Computed values

* monoclinic InAl₃AsSb₃ in No. 8: PBE0-1/3 calculated band gap 2.05 eV
* NbNi3 in Pmmn, +0.8% biaxial strain in the (010) plane: HSE06 volume 12.1 Å³/atom; vs measured: unstrained NbNi3 (Pmmn): volume = 12.44 Å³/atom (diffraction)
* orthorhombic MoAl in No. 63: HISS calculated band gap 0.00 eV
* cubic BeTe (beryllium telluride) in No. 225: HSE12 (remark: doubtful: it includes the strain energy of another functional's geometry) energy relative to the zinc blende structure 604.2 meV/atom
* carbon tetrafluoride phase II, pressure: 2 GPa: LDA (remark: doubtful: the pseudopotential, basis or grid may have caused an error) volume 9.9 Å³/atom; vs measured: CF4 (C2/c) at ambient pressure: volume = 13.28 Å³/atom (diffraction)
* rhombohedral ScCuTe₂ in No. 160: PBEsol lowest optical phonon at the zone centre (negative if imaginary) 69.14 cm⁻¹
* cubic Nb₃Zn in No. 221, keeping the Zr₃Zn lattice: PET-OMat-S (machine-learned potential) (remark: without LO-TO splitting) top optical phonon 167 cm-1
* HfMo2Si6 in C222: PET-OMat-S (machine-learned potential) bulk modulus 178 GPa
* TaZn3 in P4/mmm: HSE06 bulk modulus 118 GPa
* tetragonal NbAg₅ in No. 123: PBEsol+SOC density of states within about 0.2 eV of the Fermi level 0.538 states/eV per atom
* cubic Ba₂AlTaO₆ (barium aluminum tantalate) in No. 225, pressure: 5 GPa: HSE06 calculated band gap 4.82 eV
* rhombohedral Ti₄Rh in No. 166: vdW-DF-C09 density of states within about 0.2 eV of the Fermi level 1.077 states/eV per atom